MS2 run on monoclinic CoP2 (P21/c, monoclinic) finished: formation energy from the elements = -0.51 eV per atom
r2SCAN-L run on β-ThSi2 finished: atomic volume = 20.4 Å³/atom [observed: volume 20.38 Å³/atom (diffraction)]
GGA-PBEsol run on trigonal Ba3NiTa2O9 (P-3m1, trigonal) (remark: of the electrons alone, at long wavelengths) finished: index of refraction (n) = 2.36, birefringence magnitude = 0.00340
r2SCAN0 run on spinel ZnCr2Se4 finished: local spin moment on Cr = 3.02 Bohr magnetons [observed: ordered moment 3 μB (for Cr, 4.2 K)]
an optimally tuned hybrid with spin-orbit coupling run on KAg2SbS3 (P-1), on the r2SCAN structure finished: calculated minimum direct band gap = 3.00 eV
PBE0 run on cubic Ru3Sn7 (Im-3m, cubic) finished: formation energy from the elements = -0.29 eV per atom
r²SCAN run on stibnite (Sb2S3) finished: a-axis lattice constant = 11.849 Å, b-axis length = 3.847 Å, lattice constant c = 11.402 Å [observed: a = 11.299, b = 3.831, c = 11.227 Å (diffraction, on the paper's own axes)]
HSE06 with spin-orbit coupling run on monoclinic CuNb3O8 (P21/c, monoclinic), at the r2SCAN geometry finished: calculated E_gap = 1.76 eV [observed: band gap 1.27 eV (powder, optical absorption edge)]
PBE+U run on monoclinic NiPS3 (C2/m, monoclinic) finished: local spin moment on Ni = 1.57 Bohr magnetons [observed: ordered moment 1.05 μB (monoclinic layered honeycomb, for Ni, quoted from earlier experiment)]
PET-OMat, Reuss's bound at 300 K, on a structure that the potential relaxed and DFT didn't run on rock-salt BaS (Fm-3m, cubic) finished: K_0 = 39 GPa [observed: bulk modulus 39.42 GPa (powder)]
PBE0 run on trigonal EuMg2Sb2 (P-3m1, trigonal) finished: local spin moment on Eu = 6.97 Bohr magnetons
PBE+D3 run on monoclinic K3CdB5O10 (P21/c, monoclinic) finished: a-axis lattice constant = 7.552 Å, b-axis length = 19.245 Å, lattice constant c = 8.411 Å, interaxial angle β = 119.18 deg
vdW-DF2 run on chalcopyrite AgAlS2 (I-42d) finished: formation energy from the elements = -0.97 eV per atom
rev-vdW-DF2 run on orthorhombic Cs4Ge(P2Se6)2 (Pca21, orthorhombic) finished: a-axis lattice constant = 14.300 Å, b-axis length = 7.527 Å, lattice constant c = 24.639 Å [observed: a = 14.327, b = 7.62, c = 24.63 Å (293 K, diffraction, on the paper's own axes)]
GGA-PBEsol run on orthorhombic Ga2Sn2S5 (Pna21, orthorhombic) finished: a-axis lattice constant = 12.337 Å, b-axis length = 6.198 Å, lattice constant c = 10.777 Å [observed: a = 12.41, b = 6.22, c = 10.88 Å (diffraction, on the paper's own axes)]
LAK run on ZrW2O8 (P213) finished: a-axis lattice constant = 9.240 Å [observed: a = 9.154 Å (cubic)]